[DFT (PBEsol)] Sc5Pd3 in P63/mcm: V/N = 19.1 Å^3/atom
[r²SCAN+rVV10] ZrTeSe in P3m1: V/N = 28.4 Å^3/atom
[r2SCAN meta-GGA] CrRhGe in P-62m: V/N = 14.8 Å^3/atom
[r²SCAN+rVV10] Nd3Pt2 in R-3: V/N = 26.1 Å^3/atom
[r2SCAN meta-GGA] Hf2NbTl in Cmcm: V/N = 20.8 Å^3/atom
[rev-vdW-DF2] CaAg2Se2 in P-3m1: V/N = 22.9 Å^3/atom
[r²SCANh] LaIrO4 in P21/c: V/N = 13.2 Å^3/atom
[DFT (PBEsol)] Hf6N5 in C2/m: V/N = 12.4 Å^3/atom
[r2SCAN meta-GGA] Ba5Ti2N6 in P-1: V/N = 20.1 Å^3/atom
[r2SCAN meta-GGA] Cu2Ag in I4/mmm: V/N = 13.4 Å^3/atom
[r²SCAN+rVV10] Nb4WSe10 in Cmcm: V/N = 21.8 Å^3/atom
[r2SCAN meta-GGA] Th3Ni3Sn4 in I-43d: V/N = 22.6 Å^3/atom
[HSE06+D3] Cs3Hg2MnCl9 in R-3m: V/N = 29.3 Å^3/atom
[r²SCAN+rVV10] In4As3Te in I-42m: V/N = 31.0 Å^3/atom
[r²SCAN+rVV10] Li2MgPb in Fm-3m: V/N = 19.1 Å^3/atom [measured: volume = 19.49 Å³/atom (diffraction)]
[r2SCAN meta-GGA] calcium magnesium nitride in P-3m1: V/N = 13.0 Å^3/atom
[DFT (PBEsol)] ZrCoGa5 in P4/mmm: V/N = 15.6 Å^3/atom
[HSE06 hybrid DFT] LiMgAsO4 in Pnma: V/N = 10.8 Å^3/atom
[r2SCAN meta-GGA] Cu8Ga7ZrO16 in P1: V/N = 12.0 Å^3/atom
[HSEsol] Mg3Te2Se in Cc: V/N = 30.4 Å^3/atom
[r2SCAN meta-GGA] Fe5Ni2 in C2/m: V/N = 11.6 Å^3/atom
[r2SCAN meta-GGA] CaMg3 in Fm-3m: V/N = 26.0 Å^3/atom
[HSE06 hybrid DFT] Sr17Cu18ZnP18 in C2: V/N = 20.7 Å^3/atom
[r²SCAN+rVV10] thorium digermanide in Cmmm: V/N = 23.2 Å^3/atom
[r²SCAN+U] SrZn15V16O48 in P1: V/N = 10.8 Å^3/atom
[r2SCAN meta-GGA] ordered TbSe0.5S0.5 in R3m: V/N = 22.8 Å^3/atom
[HSE06 hybrid DFT] Ag2PbO2 in C2/c: V/N = 18.4 Å^3/atom [measured: volume = 17.34 Å³/atom (diffraction)]
[r²SCAN+rVV10] TmCl2F in Immm: V/N = 23.6 Å^3/atom
[r²SCAN+rVV10] Cu2CdSnTe3S in Cm: V/N = 27.3 Å^3/atom
[r²SCAN+rVV10] Nd2MgSe4 in Fd-3m: V/N = 29.9 Å^3/atom
[r2SCAN meta-GGA] InZr4Se8 in R-3m: V/N = 29.3 Å^3/atom
[r2SCAN meta-GGA] Hf2NiP in P21/m: V/N = 16.1 Å^3/atom